Simulation summary

We ran CHGNet 0.3.0 (machine-learned potential) on orthorhombic ordered Ba₀.₅Ca₀.₅HfO₃ (Pmm2, orthorhombic) and found that its modulus of rigidity (Hill average) is 62.90 GPa, its Hill-averaged Young's modulus is 164.0 GPa, its Hill-averaged Poisson ratio is 0.304, its longitudinal wave speed cL in a polycrystal is 5.559 km/s, its polycrystalline transverse sound velocity is 2.951 km/s and its Debye characteristic temperature from elastic data is 402.7 K. When NaMoO3 (Pm-3m) is calculated with DFT-LDA, the modulus of rigidity (Hill average) is 106.7 GPa, the Hill-averaged Young's modulus is 276.2 GPa, the elastic tensor component C11 is 483.1 GPa, the elastic tensor component C12 is 94.45 GPa, the elastic tensor component C44 is 69.74 GPa and the Hill-averaged Poisson ratio is 0.294. When BaCu2S2 (I4/mmm) is calculated with DFT (PBEsol), the modulus of rigidity (Hill average) is 35.09 GPa, the Hill-averaged Young's modulus is 91.47 GPa, the elastic tensor component C11 is 147.7 GPa, the elastic tensor component C12 is 31.62 GPa and the elastic tensor component C13 is 53.38 GPa. When tetragonal ordered Ba₀.₅Sr₀.₅WO₄ (I4̄, tetragonal) is calculated with DFT-LDA, the modulus of rigidity (Hill average) is 30.40 GPa, the Hill-averaged Young's modulus is 80.76 GPa, the elastic tensor component C11 is 122.7 GPa, the elastic tensor component C12 is 78.98 GPa and the elastic tensor component C13 is 53.55 GPa. When cubic ordered Mg₀.₅Cd₀.₅Al₂O₄ (F4̄3m, cubic) is calculated with DFT (PBEsol), the modulus of rigidity (Hill average) is 81.07 GPa, the Hill-averaged Young's modulus is 212.9 GPa, the elastic tensor component C11 is 253.7 GPa, the elastic tensor component C12 is 157.9 GPa and the elastic tensor component C44 is 115.3 GPa. We ran MACE-MPA-0+D3(BJ) (machine-learned potential) on rhombohedral NiBrI (R3m, rhombohedral) and found that its modulus of rigidity (Hill average) is 12.06 GPa, its Hill-averaged Young's modulus is 30.71 GPa, its elastic tensor component C11 is 67.79 GPa, its elastic tensor component C12 is 26.43 GPa, its elastic tensor component C13 is 4.75 GPa and its elastic tensor component C33 is 26.45 GPa. When K6TaNbO16 (C2) is calculated with SevenNet-l3i5 (machine-learned potential), the modulus of rigidity (Hill average) is 13.11 GPa, the Hill-averaged Young's modulus is 34.50 GPa, the Hill-averaged Poisson ratio is 0.315, the longitudinal wave speed cL in a polycrystal is 3.844 km/s, the polycrystalline transverse sound velocity is 1.997 km/s and the Debye characteristic temperature from elastic data is 263.6 K. Measurements on InN (P63mc) find a C12 of 104 GPa (wurtzite, 300 K). Measurements on InN (P63mc) find a C11 of 225 GPa (film, grazing-incidence inelastic x-ray scattering), a C13 of 108 GPa (film, grazing-incidence inelastic x-ray scattering) and a C33 of 265 GPa (film, grazing-incidence inelastic x-ray scattering). We ran GFN1-xTB (tight binding) on InN and found that its modulus of rigidity (Hill average) is 28.55 GPa, its Hill-averaged Young's modulus is 76.22 GPa, its elastic tensor component C11 is 118.8 GPa, its elastic tensor component C12 is 56.96 GPa, its elastic tensor component C13 is 52.32 GPa and its elastic tensor component C33 is 130.8 GPa. We ran PET-OMAD-S (machine-learned potential) on monoclinic ordered TiSi₀.₅Ge₀.₅ (P2/m, monoclinic) and found that its modulus of rigidity (Hill average) is 40.04 GPa and its Hill-averaged Young's modulus is 108.6 GPa. When trigonal ordered In₀.₅Al₀.₅Hf₀.₅Zr₁.₅N (P3m1, trigonal) is calculated with SevenNet-0 (machine-learned potential), the modulus of rigidity (Hill average) is 43.44 GPa, the Hill-averaged Young's modulus is 118.0 GPa, the elastic tensor component C11 is 189.2 GPa, the elastic tensor component C12 is 98.36 GPa, the elastic tensor component C13 is 119.7 GPa and the elastic tensor component C33 is 194.9 GPa. When Pb2Ge2C (Cm) is calculated with PET-OMAD-S (machine-learned potential), the modulus of rigidity (Hill average) is 10.23 GPa, the Hill-averaged Young's modulus is 27.68 GPa, the Hill-averaged Poisson ratio is 0.353, the longitudinal wave speed cL in a polycrystal is 2.339 km/s, the polycrystalline transverse sound velocity is 1.115 km/s and the Debye characteristic temperature from elastic data is 131.2 K. Experiment gives AlSb (F-43m) a shear modulus of 31.9 GPa, a Young's modulus of 83 GPa (polycrystal, 298 K), a C11 of 89.4 GPa (ZnS type, single crystal, adiabatic), a C12 of 43.41 GPa (single crystal, 298 K) and a C44 of 40.8 GPa (cubic). We ran DFT (PBEsol) on AlSb and found that its modulus of rigidity (Hill average) is 28.74 GPa, its Hill-averaged Young's modulus is 73.18 GPa, its elastic tensor component C11 is 80.38 GPa, its elastic tensor component C12 is 40.55 GPa and its elastic tensor component C44 is 36.74 GPa. When rhombohedral ordered Hg₀.₅Zn₀.₅Se₀.₅Te₀.₅ (R3m, rhombohedral) is calculated with DFT-LDA, the modulus of rigidity (Hill average) is 20.01 GPa, the Hill-averaged Young's modulus is 53.66 GPa, the elastic tensor component C11 is 87.68 GPa, the elastic tensor component C12 is 42.16 GPa, the elastic tensor component C13 is 37.51 GPa and the elastic tensor component C33 is 96.28 GPa. We ran PET-OMat-S (machine-learned potential) on rhombohedral GdTaP₂Cl₂ (R3̄m, rhombohedral) and found that its modulus of rigidity (Hill average) is 13.61 GPa, its Hill-averaged Young's modulus is 38.22 GPa, its elastic tensor component C11 is 89.38 GPa, its elastic tensor component C12 is 72.25 GPa, its elastic tensor component C13 is 52.27 GPa and its elastic tensor component C33 is 74.97 GPa. We ran PET-OMat-S (machine-learned potential) on cubic Ru₃RhN (Pm3̄m, cubic) and found that its modulus of rigidity (Hill average) is 145.8 GPa, its Hill-averaged Young's modulus is 371.6 GPa, its elastic tensor component C11 is 509.0 GPa, its elastic tensor component C12 is 158.2 GPa, its elastic tensor component C44 is 128.8 GPa and its Hill-averaged Poisson ratio is 0.275. When trigonal ordered HgS₀.₅Te₀.₅ (P3m1, trigonal) is calculated with Stillinger-Weber (force field), the modulus of rigidity (Hill average) is 16.03 GPa, the Hill-averaged Young's modulus is 43.49 GPa, the elastic tensor component C11 is 68.90 GPa, the elastic tensor component C12 is 40.30 GPa, the elastic tensor component C13 is 38.88 GPa and the elastic tensor component C33 is 82.85 GPa. When tetragonal YSc₂InN₄ (I4̄m2, tetragonal) is calculated with PET-OMAD-S+D3(BJ) (machine-learned potential), the modulus of rigidity (Hill average) is 125.9 GPa, the Hill-averaged Young's modulus is 308.4 GPa, the elastic tensor component C11 is 354.2 GPa, the elastic tensor component C12 is 94.83 GPa, the elastic tensor component C13 is 105.5 GPa and the elastic tensor component C33 is 361.0 GPa. We ran rigid-ion Morse (force field) on orthorhombic TiSiO₄ (Cmmm, orthorhombic) and found that its modulus of rigidity (Hill average) is 128.7 GPa, its Hill-averaged Young's modulus is 332.8 GPa, its Hill-averaged Poisson ratio is 0.293, its longitudinal wave speed cL in a polycrystal is 10.31 km/s, its polycrystalline transverse sound velocity is 5.580 km/s and its Debye characteristic temperature from elastic data is 879.4 K. We ran DFT (PBEsol) on trigonal YInN₂ (P3m1, trigonal) and found that its modulus of rigidity (Hill average) is 34.45 GPa, its Hill-averaged Young's modulus is 93.73 GPa, its elastic tensor component C11 is 187.8 GPa, its elastic tensor component C12 is 106.8 GPa and its elastic tensor component C13 is 97.52 GPa. We ran DFT (PBEsol) on cubic NiW₃ (Fm3̄m, cubic) and found that its modulus of rigidity (Hill average) is 50.43 GPa, its Hill-averaged Young's modulus is 143.0 GPa, its elastic tensor component C11 is 299.4 GPa, its elastic tensor component C12 is 283.7 GPa, its elastic tensor component C44 is 132.8 GPa and its Hill-averaged Poisson ratio is 0.417. We ran r2SCAN meta-GGA on SnGe (F-43m) and found that its modulus of rigidity (Hill average) is 35.96 GPa, its Hill-averaged Young's modulus is 88.49 GPa, its elastic tensor component C11 is 88.87 GPa, its elastic tensor component C12 is 37.60 GPa and its elastic tensor component C44 is 45.11 GPa. In experiments on Si3N4 (P63/m), the Young's modulus is 320 GPa (ceramic, hot-pressed, 0% open porosity). In experiments on Si3N4 (phase not stated), the Poisson's ratio is 0.24 (ceramic, sintered). In experiments on Si3N4 (β, P63/m), the shear modulus is 123 GPa. When willemite-II Si3N4 (I-43d) is calculated with MACE-MPA-0 (machine-learned potential), the modulus of rigidity (Hill average) is 152.8 GPa, the Hill-averaged Young's modulus is 383.0 GPa, the elastic tensor component C11 is 383.2 GPa, the elastic tensor component C12 is 197.4 GPa, the elastic tensor component C44 is 213.1 GPa and the Hill-averaged Poisson ratio is 0.254. We ran SevenNet-l3i5 (machine-learned potential) on orthorhombic Cd₇S₃Se₂Te₂ (Imm2, orthorhombic) and found that its modulus of rigidity (Hill average) is 13.94 GPa, its Hill-averaged Young's modulus is 37.86 GPa, its Hill-averaged Poisson ratio is 0.358, its longitudinal wave speed cL in a polycrystal is 3.499 km/s, its polycrystalline transverse sound velocity is 1.645 km/s and its Debye characteristic temperature from elastic data is 177.7 K. When trigonal HfTiTaN₃ (P3̄m1, trigonal) is calculated with PET-OMAD-S (machine-learned potential), the modulus of rigidity (Hill average) is 136.0 GPa, the Hill-averaged Young's modulus is 350.6 GPa, the elastic tensor component C11 is 441.1 GPa, the elastic tensor component C12 is 158.9 GPa, the elastic tensor component C13 is 225.2 GPa and the elastic tensor component C33 is 389.9 GPa.